* La5Ru19Sb12 (P-62m): r2SCAN shear modulus G 50 GPa, Young modulus 135 GPa
* Na$_{2}$Zn$_{3}$SnAs$_{4}$ (Cm): the study of doping limits (r2SCAN, against HSE06's band edges) n-type pinning energy below the CBM -0.24 eV, E$_{F}$ − E$_{V}$ at the p-type doping limit -0.29 eV
* Rb2SnO2S (Cmcm), (010) surface, against: Si: HSE06, as a correction to r2SCAN+rVV10 ionisation potential at the HSE06 level 5.92 eV, EA (HSE06) 2.44 eV
* TiNbP (Pnma), treated as non-magnetic: r2SCAN+rVV10 crystallographic density D$_{x}$ 6.39 g/cc, cohesive energy per atom 6.20 eV atom⁻¹, D(E$_{F}$) 0.349 per eV per atom
* SrAg$_{4}$In$_{8}$ (I4/mmm), (1 1 0)-oriented surface: r2SCAN specific surface energy 0.61 J/m2
* PdGeTe$_{4}$ (P2/m): r2SCAN+rVV10 shear modulus G 28 GPa, Young modulus 73 GPa
* CdBeTe2 (Pna21), interstitial Li: r2SCAN+rVV10 relaxation volume of one Li interstitial 10.0 Å³, net cell magnetic moment change ΔM for one added Li atom 0.00 μB
* InAlN2 (Pmc21), Ni on In's site: the study of a defect (r2SCAN, against HSE06's band edges) defect formation energy at mid-gap under the most favorable growth conditions 2.67 eV
* ordered Hg$_{0.2}$Zn$_{0.8}$S (I$\bar{4}$): a search for surface states (r2SCAN+rVV10) (remark: may differ on a face or cut of like energy) theoretical energy depth to which empty surface states extend into the bandgap 0.00 eV, theoretical intrusion of filled surface bands into the bulk gap 0.02 eV, theoretical energy range of the band gap covered by surface states 0.02 eV
* CoTi2S4 (C2/m): r2SCAN shear modulus G 60 GPa, Young modulus 146 GPa
* Bi4GeTe7 (P-3m1): optB86b-vdW volume per atom 33.3 Å³/atom
* FeCo$_{8}$Ni$_{23}$ (P4/mmm): r2SCAN maximum local magnetic moment 3.03 μB, μ_0M_s 1.21 T, absolute spin polarisation at the Fermi level 77 %, ferromagnetic stabilization energy relative to the lowest competing magnetic order 40 meV per magnetic atom
* Ca$_{2}$As$_{2}$O$_{7}$ (P$\bar{1}$): r2SCAN volume per atom 13.5 Å³/atom
* Fe9CeSi4 (I4/mcm, no. 140): r2SCAN maximum local magnetic moment 2.51 μB, μ_0M_s 1.27 T, absolute spin polarisation at the Fermi level 14 % [expt.: net moment = 0.407 μB/atom (with an Fe₃Si impurity's share subtracted, at 10 K, by magnetometry in 7 T)]
* DyIr2Si2 (P4/nmm): r2SCAN volume per atom 16.5 Å³/atom
* Ti$_{3}$Nb$_{2}$Ge$_{3}$ (P6$_{3}$/mcm): r2SCAN+rVV10 formation energy -0.66 eV atom⁻¹